First-principles data

According to PBEsol, hafnium silicate (P-6m2) (-1.5% (0001) biaxial strain) has a volume of 23 Å³ per atom. When unstrained HfSiO4 (I41/amd) is measured, the volume is 10.73 Å³/atom (diffraction).
At the PBE level, Cl11CoNaZr2 (C2/m) shows a density of 2.755 g/cm³, a mean distance to the nearest neighbour of 2.494 Å, a lattice constant a of 11.16 Å, a lattice constant b of 8.287 Å, a lattice constant c of 9.448 Å and a β of the conventional cell of 115.5 °.
According to HSE06@PBE, ordered Hf0.25Zr0.75O2 (P-4m2) (-1% [110] uniaxial strain) has a calculated smallest direct gap of 6.199 eV.
At the r2SCAN level, ordered ZnS0.6Se0.4 (Cm) shows a volume of 21 Å³ per atom.
At the r2SCAN level, InVCSn (P3m1) (at 0.5 GPa) shows a density of states within about 0.2 eV of the Fermi level of 0.488 states/eV per atom, a mean Fermi velocity of 4.115 10⁵ m/s, a spin polarisation near the Fermi level of 38.02 % and a largest spin moment on one atom of 1.690 μB.
At the PBEsol level, GaIn2Sb3 (Imm2) (+3.6% [100] uniaxial strain) shows a volume of 33 Å³ per atom.
At the BLYP level, Li2NbO6Ta (I4mm) shows a calculated smallest direct gap of 1.996 eV.
At the r2SCAN level, nickeline (nickel arsenide) (-1% (10-10) biaxial strain) shows a volume of 14 Å³ per atom. As measured, unstrained NiAs (P63/mmc) has a volume of 14.07 Å³/atom (diffraction).
At the GFN1-xTB (tight binding) level, α-gallium nitride (-1% [0001] uniaxial strain) shows an energy relative to the unstrained cell of 0.750 meV/atom and a uniaxial stress, positive in tension of -1.845 GPa.
At the r²SCAN+rVV10 level, HfPtS4 (P3m1) shows a mean electron effective mass of 0.59 electron masses.
At the PBEsol level, MoNb3O8 (C222) shows a volume of 11 Å³ per atom.
According to PBE, Hg2S4SeZn3 (Imm2) (+3% shear, axes [100] and [010]) has a mean electron effective mass of 0.06 electron masses.
According to PBE, N2VW (Pmm2) (+2.4% biaxial strain in (001), no Poisson relaxation) has a calculated band gap of 0.0 eV.
At the PBE level, C2SiTi (P3m1) (-0.8% [1-100] uniaxial strain) shows a volume of 12 Å³ per atom.
At the PBE level, In3N4Y (C2/m) shows a mean distance from the In site to its 6 nearest neighbours of 2.373 Å.
At the HSE06@PBE level, HfS8SnZr2 (I-4) (under 4 GPa) shows a calculated smallest direct gap of 2.208 eV.